r²SCAN predicts that the cesium barium tungsten oxide Cs2BaW2O8 (R-3m) has a calculated density of 5.75 g/cc and a cohesive energy of 5.84 eV/atom.
r2SCAN+rVV10 predicts that Ce2BCN (Cmcm) has an atomic volume of 14.4 Å³ per atom.
r²SCAN predicts that parkerite-type Pd3Bi2Se2 has an atomic volume of 22.3 Å³ per atom.
r²SCAN gives Mg8B5N10I (Imma) an atomic volume of 14.7 Å³ per atom. Experimentally, Mg8B5N10I (Imma) has a volume of 14.76 Å³/atom (diffraction).